Calculated properties

Formula & Symmetry & System & Theory & Remark & Result & measured \\
\hline
trigonal Zn6S3Se2Te & P3m1 & -0.75% biaxial strain in the (0001) plane & PBEsol & - & calculated smallest direct gap 0.210 eV & - \\
Ta5Al & Cmmm & - & PET-MAD-S 1.6 (machine-learned potential) & - & volume 18 Å³/atom & - \\
monoclinic Al2Sr3As4 & C2/c & at 1 GPa & LMBJ & - & calculated band gap 1.7 eV & - \\
Cu3Au-type PbPt3 & - & - & vdW-DF2 & without LO-TO splitting & highest zone-center phonon 120 cm-1 & - \\
SrLa2S2F4 & I4/mmm & - & SevenNet-0+D3(BJ) (machine-learned potential) & - & formation energy -3.5 eV/atom & - \\
C40 VSi2 & P6222 & +1.2% uniaxial strain along [11-20] & CHGNet 0.3.0 (machine-learned potential) & - & volume 13 Å³/atom & unstrained VSi2 (P6422): volume 12.82 Å³/atom (diffraction) \\
hexagonal SrP & P-62m & - & HSE06 & - & calculated smallest direct gap 1.850 eV & - \\
monoclinic lanthanum tungsten nitride & P21/m & - & HSE06 & doubtful: it includes the strain energy of another functional's geometry & formation energy -1.0 eV/atom & - \\
rhombohedral KFrI2 & R-3m & +1.5% biaxial strain in the (0001) plane & PBEsol & without LO-TO splitting & highest zone-center phonon 99 cm-1 & - \\
tetragonal Cd5SSe4 & I-4m2 & - & SOGGA & - & electron effective mass 0.06 m_e & - \\
KInH2 & Cmcm & - & rSCAN & - & volume 22 Å³/atom & - \\
ZrRhAs & F-43m & - & MS2 & - & volume 18 Å³/atom & - \\
trigonal HfSiC2 & P3m1 & -0.5% uniaxial strain along [0001] & r2SCAN & - & lattice constant a 3.370 Å; lattice constant c 5.312 Å; density 7.327 g/cm³; mean distance to the nearest neighbour 1.945 Å; shortest distance from Hf to its first shell of neighbours 2.076 Å; longest distance from Hf to its first shell of neighbours 2.227 Å & - \\
BaCdGe & P63/mmc & on the lattice of BaAuGe & r2SCAN & - & calculated band gap 0.0 eV & - \\
hexagonal Al2Ag3La & P6/mmm & - & PBEsol+SOC & - & density of states within about 0.4 eV of the Fermi level 0.576 states/eV per atom & - \\
monoclinic CdNa2SiSeTe3 & Cm & - & r2SCAN & - & lowest optical phonon at the zone centre (negative if imaginary) 45.34 cm⁻¹ & - \\
monoclinic CdLiCsO2 & C2/m & - & MACE-MPA-0 (machine-learned potential) & without LO-TO splitting & highest zone-center phonon 459 cm-1 & - \\
monoclinic LuSr2AsO6 & C2/m & - & r2SCAN+D3(BJ)-ATM & - & mean electronic relative permittivity 3.887; long-wavelength refractive index (mean over directions) 1.972 & - \\
cubic Ba4Po3S & Pm-3m & - & PET-MAD-S 1.6 (machine-learned potential) & without LO-TO splitting & highest zone-center phonon 113 cm-1 & - \\
tetragonal Pt5ZrSb & P4/mmm & - & PBEsol & without LO-TO splitting & highest zone-center phonon 216 cm-1 & - \\
HfSn2O6 & P-31m & +1.2% uniaxial strain along [0001] & LC-ωPBE & - & calculated band gap 10.7 eV & - \\
trigonal Cu3Ag2Co3 & P3m1 & - & PET-OMat-S (machine-learned potential) & - & shear modulus (Hill average) 42.45 GPa; Young's modulus (Hill average) 115.5 GPa; elastic constant C11 224.4 GPa; elastic constant C12 128.7 GPa; elastic constant C13 81.53 GPa; elastic constant C33 211.7 GPa & - \\
monoclinic La2Na2SeS3 & Cm & - & HSE06 & doubtful: it includes the strain energy of another functional's geometry & energy of mixing from NaLaSe2 and NaLaS2 in the R-3m structure 3.467 meV/atom & - \\
rhombohedral Sc3C2 & R-3m & - & AM05 & - & resistivity times mean free path, ρλ (along c) 2510 10⁻¹⁶ Ω m² & - \\
A15 SnV3 & - & -1.5% uniaxial strain along [110] & PBEsol & without LO-TO splitting & highest zone-center phonon 270 cm-1 & - \\
tetragonal ZnCaGe & P4/nmm & - & TPSS & - & calculated band gap 0.0 eV & - \\
tetragonal AgTi2 & I4/mmm & - & HSE06 & - & calculated band gap 0.0 eV & - \\
orthorhombic AlWNb & Cmcm & - & HSE06 & - & density of states within about 0.2 eV of the Fermi level 0.289 states/eV per atom & - \\
tetragonal Co4GeSi & P4/mmm & on the lattice of Pt4GeSi & PBEsol & - & calculated band gap 0.0 eV & - \\
In2Ga3As4Sb & R3m & +2% biaxial strain in the (0001) plane, other dimensions held & PBEsol & without LO-TO splitting & highest zone-center phonon 242 cm-1 & - \\
trigonal Al2CuRu3 & P3m1 & on the lattice of Ag3CuAl2 & r2SCAN+SOC & - & density of states within about 0.2 eV of the Fermi level 0.907 states/eV per atom & - \\
monoclinic VNbZrN3 & Cm & - & PBEsol & - & formation energy -1.3 eV/atom & - \\